BiBr3 [No. 63]; HSE06+D3; theoretical smallest direct gap 2.91 eV; mass density 6.55 g/cm3; energy above the lowest-energy combination of other phases 10 meV atom⁻¹; vs measured: BiBr3 (P21/c): density 5720 kg/m³ (298 K)
KBF4 [No. 216]; HSE06; theoretical smallest direct gap 9.30 eV
GeP2S [No. 31]; HSE06; theoretical smallest direct gap 1.04 eV
RbGeBr3 [No. 148]; HSE06; theoretical smallest direct gap 4.07 eV
CaI3(SCN) [No. 31]; r2SCAN; theoretical smallest direct gap 1.16 eV
Ge3TeI2Br2 [C2]; HSE06; theoretical smallest direct gap 1.92 eV
Tl4AuI3 [No. 229]; r2SCAN+rVV10; theoretical smallest direct gap 1.34 eV
ScHSe [No. 187]; HSE06; theoretical smallest direct gap 1.47 eV
alpha-GeSe [Pnma]; HSE06; theoretical smallest direct gap 0.37 eV; vs measured: smallest direct gap 1.15 eV (single crystal, room-temperature absorption)
CaLaH5 [No. 160]; PBEsol; theoretical smallest direct gap 1.49 eV
CaB2O3F2 [P31m]; HSE06; theoretical smallest direct gap 9.00 eV
Mo3O9·H2O [Cm]; r2SCAN+rVV10; theoretical smallest direct gap 2.77 eV
LaRhSeO6 [No. 149]; HSE06; theoretical smallest direct gap 3.68 eV
Cd3O2Cl2 [No. 14]; HSE06; theoretical smallest direct gap 2.87 eV
TiNbSbO6 [P-1]; HSE06; theoretical smallest direct gap 3.44 eV
CsNaCuI3 [Cmcm]; HSE06; theoretical smallest direct gap 3.91 eV